Simulation summary

Q: What does r2SCAN+D3(BJ) give for ordered InTe$_{0.5}$Se$_{0.5}$ (space group P6$_3$mc, #186)?
A: The volume is 33 Å³/atom.

Q: What does DFT-PBEsol give for MgCdSiGeO6 (space group R3)?
A: The hole mass (harmonic mean over directions) is 2.038 m_e.

Task: estimate the DFT-r2SCAN result for the titanium tantalum carbide TiTaC$_2$ (space group P4/mmm, #123) (-1% [100] uniaxial strain) (remark: without LO-TO splitting).
Answer: highest zone-center phonon 624 cm-1

Task: estimate the PW91 result for a 2D sheet of titanium tin sulfide TiSnS$_4$ (biaxial in-plane strain ε = +2.4%).
Answer: ionization potential 6.6 eV

Q: What does DFT (LDA) give for Li7Au2N3 (space group R-3m)?
A: The volume is 11 Å³/atom.

Task: estimate the DFT (LDA) result for Na3OCl (space group Pm-3m) (-1% biaxial strain in the (001) plane).
Answer: energy relative to the unstrained cell 1.259 meV/atom and mean in-plane stress, positive in tension -1.075 GPa

Task: estimate the DFT-PBEsol result for ordered In$_{0.625}$Ga$_{0.375}$S (space group C2, #5).
Answer: formation energy -0.5 eV/atom

Task: estimate the r2SCAN+D3(BJ) result for ordered GaSe$_{0.75}$S$_{0.25}$ (space group P3m1, #156).
Answer: calculated band gap 1.4 eV

Task: estimate the DFT-PBEsol result for the calcium lead fluoride CaPbF$_4$ (space group R$\bar{3}$m, #166) ((0001)-plane biaxial strain: +2%, cell clamped out of plane) (remark: without LO-TO splitting).
Answer: highest zone-center phonon 308 cm-1

Task: estimate the GLLB-SC result for TlBr (space group Cmcm).
Answer: hole mass (harmonic mean over directions) 0.520 m_e
As measured, TlBr (cubic, Pm-3m) has a hole mass of 0.7 m_e (polaron).

Task: estimate the PBEsol+D3(BJ) result for In2GaAlS6 (space group R3).
Answer: calculated smallest direct gap 1.052 eV

Q: What does PBE+D3(BJ) give for tungsten(VI) sulfide (space group Pm$\bar{3}$m, #221)?
A: The formation energy is -0.1 eV/atom.

Task: estimate the MACE-MPA-0 (machine-learned potential) result for ordered PtGe$_{0.5}$Si$_{0.5}$ (space group Pmc2$_1$, #26) (under +2.25% shear between [100] and [001]).
Answer: energy relative to the unstrained cell 1.162 meV/atom and shear stress 1.032 GPa

Q: What does CHGNet 0.3.0 (machine-learned potential) give for chalcopyrite silver selenogallate (space group I$\bar{4}$2d, #122) ((001)-plane biaxial strain: -3.6%, cell clamped out of plane)?
A: The lowest optical phonon at the zone centre (negative if imaginary) is -45.88 cm⁻¹.

Q: What does DFT (LDA) give for moschelite (dimercury diiodide) (space group I4/mmm, #139) (-0.75% [100] uniaxial strain)?
A: The volume is 32 Å³/atom.
Experimentally, unstrained HgI (I4/mmm) has a volume of 34.92 Å³/atom (150 K, diffraction).

Q: What does MACE-MPA-0 (machine-learned potential) give for HgZn$_3$S$_3$Se (space group P3m1, #156) (+2% [1$\bar{1}$00] uniaxial strain)?
A: The energy relative to the unstrained cell is 1.832 meV/atom and the uniaxial stress, positive in tension is 1.305 GPa.